Calculated properties

| Compound | Space group | Functional | Computed band gap [eV] | observed |
|---|---|---|---|---|
| monoclinic La24YIn7O48 | #8 | r2SCANh | 4.15 | - |
| monoclinic Cs2K4Zn2O5 | #12 | DFT-r2SCAN | 2.20 | - |
| monoclinic TlHgSe | #14 | DFT-HSE06 | 1.20 | - |
| tetragonal ordered Hg0.5Zn0.5SiAs2 | #82 | DFT-r2SCAN | 1.01 | - |
| monoclinic Ti15OsS32 | #8 | DFT-r2SCAN | 0.00 | - |
| trigonal La7LuTi8Sb8O48 | #149 | DFT-HSE06 | 4.72 | - |
| monoclinic Sc11W12MoO48 | #10 | r2SCANh | 1.17 | - |
| rhombohedral ordered Mg0.5Cd0.5O | #166 | DD-RSH-CAM with spin-orbit coupling | 4.10 | - |
| monoclinic Sn8(SCN)7(SeCN)F8 | #8 | HSE06+D3 | 3.52 | - |
| Pd2Ag2Al | I4/mmm | DFT-r2SCAN | 0.00 | - |
| orthorhombic ordered Sr3Ge0.875Si0.125O5 | #44 | r2SCANh | 4.46 | - |
| B20 RhGe | #198 | DFT-HSE06 | 0.00 | band gap 0 eV (metallic, no gap) |
| tetragonal CaZn15Be16Se32 | #82 | B3LYP | 3.68 | - |
| tetragonal S2O5F2 | #114 | DD-RSH-CAM | 12.04 | - |
| triclinic Cs8K8Pb15IrCl48 | #1 | DFT-HSE06 | 2.24 | - |
| KBa15Sn8Te24 | P1 | HSEsol | 0.00 | - |